First-principles data

* intermetallic FeRuIr4 (space group P2/m): PET-OMat-S (machine-learned potential) (remark: without LO-TO splitting) ω_max(Γ) 249 1/cm
* VPt8 (space group I4/mmm): r2SCAN electronic DOS in a window of about ±0.2 eV centered on the Fermi energy 0.994 states/eV per atom
* magnesium nickel oxide Mg5Ni3O8 (space group R-3m), ++− spin pattern: LDA max. atomic spin moment ms 1.514 Bohr magnetons, magnetic energy difference E − E(FM start) 24.70 meV per Ni atom
* Sr2ZnPBi (space group Cmc21), at 8 GPa: r2SCAN largest Bi–ligand distance in the first coordination shell 3.300 angstrom, volume change -13.77 %
* HfGeN2O (space group I4mm): HSE06 mass density 6.512 g/cm3, nearest-neighbor distance averaged over all atoms 1.885 angstrom, lattice constant a 3.806 angstrom, cell parameter along the c axis 10.39 angstrom, average distance from the Ge site to its first coordination shell 1.738 angstrom
* intermetallic FeNi4Zn2Sn (space group P4/mmm), lattice fixed to that of FeIr4Zn2Sn: r2SCAN calculated energy band gap 0.00 eV
* intermetallic PdCo3Au3In5 (space group P3m1): LDA electronic DOS in a window of about ±0.4 eV centered on the Fermi energy 0.797 states/eV per atom, spin polarization around the Fermi energy -36.89 %, max. atomic spin moment ms 0.716 Bohr magnetons
* Pt9AlSn2 (space group P4/mmm): SCAN electronic DOS in a window of about ±0.4 eV centered on the Fermi energy 0.373 states/eV per atom
* Hf2Zr2SSe7 (space group P3m1): HSE06 (remark: doubtful: it includes the strain energy of another functional's geometry) formation energy -1.57 eV/atom
* intermetallic Ru9Co (space group P-6m2): PBEsol+DMFT max. long-lived d moment (PM state) 0.610 Bohr magnetons, max. d-shell μ_inst 1.620 Bohr magnetons, quasi-particle mass in units of the bare band mass 1.393
* sodium chromium telluride NaCrTe2 (space group P-3m1): PBEsol mass density 5.401 g/cm3, nearest-neighbor distance averaged over all atoms 2.844 angstrom, lattice constant a 4.014 angstrom, cell parameter along the c axis 7.276 angstrom, Te-site bond length averaged over the 3 nearest neighbours 2.725 angstrom; vs expt.: a = 4.005 Å (powder X-ray diffraction)
* Rh4PtSi2 (space group R-3m), on the lattice of Rh4NiSi2: MACE-MPA-0 (machine-learned potential) C11 378.3 GPa, C12 390.8 GPa, C13 259.7 GPa, C33 315.2 GPa, C44 89.77 GPa
* Rb2SiH6 (space group Fm-3m), -3% biaxial strain in the (111) plane: r2SCAN0 calculated minimum direct band gap 4.680 eV, strain energy per atom 3.754 meV/atom, direction-averaged in-plane stress σip (positive for tension) -1.333 GPa
* YHfPt2 (space group P4/mmm): PBEsol formation energy -1.06 eV/atom
* manganese cadmium bismuth sulfide MnCd2Bi3S6 (space group C2/m): LDA (remark: not the ground state) electronic DOS in a window of about ±0.4 eV centered on the Fermi energy 0.455 states/eV per atom, spin polarization around the Fermi energy 3.33 %, max. atomic spin moment ms 3.063 Bohr magnetons
* Mg4Ge3Se5Te2 (space group R3m), (0001) plane strained biaxially by -3%: MACE-MPA-0 (machine-learned potential) volume per atom 22.6 Å³/atom